At the SevenNet-0 (machine-learned potential) level, BaBrSe in Immm, orthorhombic shows a V/N of 37.5 Å³ per atom.

At the PBEsol level, O3W in Im-3, cubic shows a V/N of 13.7 Å³ per atom. Measurements on O3W (P21/c) find a volume of 13.22 Å³/atom (diffraction).

According to PBEsol, KInO2 in R3m has a V/N of 14.5 Å³ per atom.

At the MACE-MPA-0 (machine-learned potential) level, pyrochlore Lu2O7V2 in Fd-3m, cubic shows a V/N of 11.3 Å³ per atom.

At the PET-OMat-S (machine-learned potential) level, Mo2VC in P63/mmc shows a V/N of 13.2 Å³ per atom.

At the revTPSS level, MgSiO3 in R3c shows a V/N of 8.5 Å³ per atom. Measurements on MgSiO3 (Pbca) find a volume of 10.41 Å³/atom (diffraction).

According to PBEsol, Ca2CdPd2 in Immm, orthorhombic has a V/N of 22.0 Å³ per atom.

According to PET-MAD-S 1.6 (machine-learned potential), Cu2SnTe3 in Imm2, orthorhombic (+0.8% (001) biaxial strain) has a V/N of 28.9 Å³ per atom.

According to PET-OMat-S (machine-learned potential), CoMn4Ni3 in Im-3m, cubic has a V/N of 12.2 Å³ per atom.

According to LDA, A15 InNb3 (+0.5% (110) biaxial strain) has a V/N of 17.9 Å³ per atom. As measured, unstrained InNb3 (Pm-3n) has a volume of 18.64 Å³/atom (diffraction).

According to MACE-MPA-0 (machine-learned potential), CsRb3Pd2H8 in P-4 has a V/N of 22.2 Å³ per atom.

At the r²SCAN level, Ga2NSb in Pmc21, orthorhombic (P = 2 GPa) shows a V/N of 18.3 Å³ per atom.

According to HSE06, GeIn4SSb2 in I-42m, tetragonal has a V/N of 31.4 Å³ per atom.

At the PBEsol level, AlYO3 in P21/m shows a V/N of 13.6 Å³ per atom. Experimentally, AlYO3 (P63/mmc) has a volume of 12.34 Å³/atom (diffraction).

According to PET-OMAD-S (machine-learned potential), Al4As2PSb in P-4m2, tetragonal has a V/N of 23.6 Å³ per atom.

According to PBEsol+D3, AlBiF6 in R-3, rhombohedral (P = 8 GPa) has a V/N of 11.5 Å³ per atom.

At the AM05 level, K4Na4OSSe2 in I4mm, tetragonal shows a V/N of 25.9 Å³ per atom.

At the HSE06+D3(BJ) level, Cl4GaO4Tl3 in Fmm2, orthorhombic shows a V/N of 19.2 Å³ per atom.

According to PBEsol, Al2CS in I-42d has a V/N of 15.2 Å³ per atom.

According to HSE06, HgMn3Se3Te in P3m1 (remark: not the ground state) has a V/N of 28.5 Å³ per atom.

At the r²SCAN level, NbW in Cmmm, orthorhombic (P = 10 GPa) shows a V/N of 16.1 Å³ per atom.

According to PBEsol, Ti4N in Pm-3m has a V/N of 14.0 Å³ per atom.

According to PBE0-1/3, tetragonal S2Si (-0.8% (001) biaxial strain) has a V/N of 22.0 Å³ per atom. Experiment gives unstrained S2Si (I-42d) a volume of 21.34 Å³/atom (diffraction).

According to r²SCAN, AgCNS in R3m, rhombohedral ([1-100] axis strained uniaxially by +1%) has a V/N of 22.7 Å³ per atom. Experiment gives unstrained AgCNS (C2/c) a volume of 17.71 Å³/atom (diffraction).

At the MACE-MPA-0 (machine-learned potential) level, Ca2Zn3 in Immm, orthorhombic shows a V/N of 23.1 Å³ per atom.

According to PET-OMat-S (machine-learned potential), Pb3Sn in R3m, rhombohedral has a V/N of 41.8 Å³ per atom.

At the PET-OMAD-S (machine-learned potential) level, BaCaCu4N2Si4 in Cmmm, orthorhombic shows a V/N of 15.4 Å³ per atom.

According to PBEsol, Hf2S in P63/mmc, hexagonal (-2.4% (10-10) biaxial strain) has a V/N of 18.4 Å³ per atom.

According to PET-OMat-S (machine-learned potential), AlBGa2P4 in R3m, rhombohedral (-0.75% (11-20) biaxial strain) has a V/N of 18.3 Å³ per atom.

At the r2SCAN+rVV10 level, Ge3PbSi in Imm2, orthorhombic shows a V/N of 25.1 Å³ per atom.

At the PBEsol level, Al3Fe2 in P-3m1, trigonal shows a V/N of 14.0 Å³ per atom.

According to WC, double perovskite La2LiNbO6 has a V/N of 12.7 Å³ per atom.